[PET-OMat-S (machine-learned potential)] Y2IrSi (No. 38), +2% [001] uniaxial strain: volume per atom = 22.2 Å3/atom
[r2SCAN+SOC] CrCu3 (No. 225) (remark: not the ground state): density of states N(E) averaged over approximately EF ± 0.2 eV = 0.385 states/eV per atom, largest atomic spin magnetic moment = 3.587 Bohr magnetons, largest orbital moment magnitude on any atom = 0.019 Bohr magnetons
[WC] Mg2Zn3S4Se (Imm2): theoretical Eg^dir = 2.234 eV
[PET-MAD-S 1.6 (machine-learned potential)] SrCaSn (No. 62): volume per atom = 35.1 Å3/atom; vs expt.: volume 35.12 Å³/atom (diffraction)